Calculated properties

Within SOGGA, InGa3P2Sb2 (No. 160) is found to have a V/N of 25 Å³/atom.

Within DFT-LDA, Hf5C (No. 166) is found to have an electronic density of states near the Fermi level (within about 0.2 eV) of 0.960 states/eV per atom.

Within r2SCAN meta-GGA, cristobalite-type BPO4 (external pressure of 12 GPa) is found to have a V/N of 9 Å³/atom. Experimentally, BPO4 (I-4) at ambient pressure has a volume of 10.38 Å³/atom (diffraction).

Within r2SCAN meta-GGA, TaV3 (No. 225) (remark: without LO-TO splitting) is found to have a highest phonon wavenumber at q = 0 (without LO–TO splitting) of 248 cm^-1.